compound	space group	system	method	calculated band gap [eV]	measured
ordered InP$_{0.5}$Sb$_{0.5}$	No. 115	pressurized to 3 GPa	HSE06	0.4	-
half-Heusler TiCoSb	F-43m	-	GW (G0W0@PBE)	1.4	-
ZrVC2	C2/m	+1.6% uniaxial strain along [100], other dimensions held	PBE	0.0	-
α-V$_{2}$O$_{5}$	-	(001) biaxial strain, ε = -1.2%	MS2	2.1	unstrained V2O5 (Pmmn): band gap 2.24 eV (single crystal, semiconducting state)
ordered Na$_{0.6}$Li$_{0.4}$F	No. 139	-	HSE06	8.7	-
ordered W$_{0.75}$Mo$_{0.25}$O$_{3}$	No. 25	uniaxial strain ∥ [001]: -1.5%	HSE06@PBE	2.0	-
hexagonal MoP	-	sheared by +3.38% between the [1$\bar{1}$00] and [11$\bar{2}$0] axes	revPBE	0.0	unstrained MoP (P-6m2): band gap 0 eV (a metal, no gap)
SrPbPI	No. 25	-	PBE0	1.3	-
ordered Hf$_{0.5}$Ti$_{0.5}$GeSi	No. 22	(001) biaxial strain, ε = -1.2%	PBEsol	0.0	-
RuPb$_{2}$TaO$_{6}$	No. 225	-	r2SCAN	0.0	-
Cs2FI	R-3m	-	revPBE+D3(BJ)	3.8	-
Na$_{3}$VO$_{4}$	No. 121	-	HSEsol	5.5	-